Q: What does HSE give for scheelite-type YAsO4?
A: The computed lowest direct band-gap energy E_dir is 6.223 eV.

Q: What does GGA-PBEsol give for Mg4SO3 (Amm2) (remark: doubtful)?
A: The hole eff. mass (directional harmonic avg.) is 0.732 m_e.

Task: estimate the SevenNet-0+D3(BJ) (machine-learned potential) result for Al4GeHfO10 (Amm2).
Answer: bulk modulus B 187 GPa

Task: estimate the WC result for Hf2NbC3 (P-3m1).
Answer: D(E) averaged from about 0.2 eV below to about 0.2 eV above EF 0.270 states/eV per atom

Q: What does r²SCAN give for PtCs2F4Cl2 (I4/mmm) (uniaxially strained by +2% along [001]) (remark: without LO-TO splitting)?
A: The maximum zone-center phonon frequency (no LO-TO splitting) is 561 cm^-1.

Task: estimate the r²SCAN result for AuNi2 (I4/mmm).
Answer: average volume per atom 12.9 Å³/atom

Q: What does GGA-PBEsol give for Zn2CaSi (R-3m) (remark: without LO-TO splitting)?
A: The maximum zone-center phonon frequency (no LO-TO splitting) is 296 cm^-1.

Task: estimate the r²SCAN result for Cd3Se2Te (Pmm2).
Answer: lowest q = 0 optical phonon frequency ν_opt (minus sign if imaginary) 27.14 cm^-1, lattice thermal conductivity (κxx + κyy + κzz)/3 at 300 K 4.016 W/m·K and Tr(κL)/3 at 300 K with zero isotopic mass variance 4.054 W/m·K

Q: What does vdW-DF-C09 give for SrCaO2 (R-3m)?
A: The average volume per atom is 15.2 Å³/atom.

Q: What does GGA-PBEsol give for NiRhCa (Imma)?
A: The average volume per atom is 15.9 Å³/atom.

Task: estimate the LDA result for CsNO3 (Pmmn) (+2% isotropic strain within the (100) plane).
Answer: computed VBM–CBM gap 3.05 eV

Q: What does r²SCAN give for ordered BeSn0.5Ge0.5PAs (C2) (remark: without LO-TO splitting)?
A: The maximum zone-center phonon frequency (no LO-TO splitting) is 566 cm^-1.

Task: estimate the LDA result for P2Se3 (P-3m1).
Answer: lowest q = 0 optical phonon frequency ν_opt (minus sign if imaginary) 90.35 cm^-1

Task: estimate the GGA-PBEsol result for ordered Hg0.25Cd0.75S0.5Te0.5 (P3m1) (remark: without LO-TO splitting).
Answer: maximum zone-center phonon frequency (no LO-TO splitting) 274 cm^-1

Task: estimate the GGA-PBEsol result for Mg4AlNbO8 (F-43m).
Answer: static dielectric constant κ 8.7

Q: What does HSE give for α-SrSiO3 (+1.6% isotropic strain within the (100) plane)?
A: The average volume per atom is 15.3 Å³/atom.
When unstrained SrSiO3 (C2/c) is measured, the volume is 14.92 Å³/atom (293 K, diffraction).